compound; symmetry; system; expt.; theory; remark; result
RuCu₃; Pmmm; -; -; GGA-PBEsol; -; K_0 201 GPa
CdSiGeO5; C2/c; -; -; HSE; -; mean atomic volume 10.6 A^3/atom
VSe; P6₃/mmc; -2% uniaxial strain parallel to [0001]; unstrained VSe (NiAs type, P63/mmc): a = 3.58, c = 5.98 Å (composition may deviate from nominal); r²SCAN; not the ground state; "unit cell dimension a 3.808 Å; c lattice constant 6.075 Å; volumetric mass density 5.654 g/cc; mean nearest-neighbour distance 2.672 Å; shortest Se–neighbor distance in the first coordination shell 2.672 Å; distance from selenium to the furthest atom in its first coordination sphere 2.672 Å"
ZrNbAl₄; P6/mmm; -; -; RPA@r2SCAN; doubtful: the cell and its end members may not have kept one structure; alloy formation enthalpy from the P6/mmm parent compounds NbAl₂ and ZrAl₂ 35.11 meV atom⁻¹
stannite Cu2ZnGeSe4; I-42m; -; -; r²SCAN; without LO-TO splitting; highest optical phonon frequency at Γ 264 cm^-1
ThNBr; P4/nmm; -1% biaxial strain in the (001) plane; -; LDA; doubtful: it relaxed to a cell whose proportions differ from the given one's by over 8%; "energy relative to the unstrained structure 2.138 meV atom⁻¹; average in-plane stress (tensile positive) -1.700 GPa"
CuAl₃; P2/c; -; -; PET-OMat-S (machine-learned potential); -; formation energy -0.05 eV atom⁻¹
Au₃PS₄; Pmn2₁; -; -; HSE; -; mean atomic volume 25.8 A^3/atom
In₃Al₂AsN₂P₂; Cm; -; -; HSE; -; alloy formation enthalpy from the Cm parent compounds In₃Al₂N₃P₂ and In₃Al₂As₃P₂ 72.09 meV atom⁻¹
CaSnF₆; P312; under 8 GPa pressure; -; r²SCAN; -; static dielectric constant κ 7.3
Ti2Pt2SnSi; R3m; -; -; PET-OMat-S (machine-learned potential); -; "Voigt–Reuss–Hill shear modulus 62.68 GPa; modulus of elasticity (Hill average) 164.6 GPa; elastic constant C11 234.4 GPa; elastic constant C12 106.3 GPa; elastic constant C13 96.81 GPa; elastic constant C33 252.7 GPa"
InBNAs; Amm2; -; -; r2SCAN+rVV10; -; orientationally averaged effective hole mass (harmonic average) 0.247 m_e
KNa₃TiS₄; P-43m; -; -; PET-MAD-S 1.6+D3(BJ) (machine-learned potential); -; formation energy -1.49 eV atom⁻¹
antiperovskite La₃AlC; -; -; -; SevenNet-l3i5 (machine-learned potential); without LO-TO splitting; highest optical phonon frequency at Γ 150 cm^-1
Zn2Hg4STe5; P3m1; -; -; GGA-PBEsol; -; lowest optical-branch frequency at the BZ center (negative for an imaginary mode) 15.63 cm^-1
ZrNb2; Fmmm; -; -; PET-OMat-S (machine-learned potential); -; mean atomic volume 19.9 A^3/atom
trigonal BaSi₂; P-3m1; +2.4% uniaxial strain parallel to [0001]; unstrained BaSi2 (P-3m1): volume 25.20 Å³/atom (diffraction); r²SCAN; -; mean atomic volume 26.0 A^3/atom
LaNi2Ga; R-3m; on the lattice of LaNi2Si; -; HSE; -; ⟨v_F⟩ 4.825 10⁵ m/s
WRuCoNi; Pmmm; +2% biaxial strain in the (001) plane; -; r2SCAN+rVV10; -; magnetic moment 0.31 Bohr magnetons per atom
CaAg₂Se₂; P-3m1; -; -; GGA-PBEsol; -; calculated E_g^dir 0.481 eV
tetragonal AgGaS₂; -; +1.5% uniaxial strain parallel to [001]; unstrained AgGaS2 (chalcopyrite, I-42d): static permittivity 8.37; N12; -; static dielectric constant κ 9.3
TaPt₂S₃TeSe₂; Cm; -; -; r2SCAN+D3(BJ); -; mean atomic volume 21.5 A^3/atom
Mg₂Cd₅Te₇; Imm2; -; -; r²SCAN; -; K_0 39 GPa
Fr₂BaSrF₆; Fm-3m; (111) biaxial strain, ε_∥ = +2%, ε_⊥ = 0; -; GGA-PBEsol; -; lowest optical-branch frequency at the BZ center (negative for an imaginary mode) -62.03 cm^-1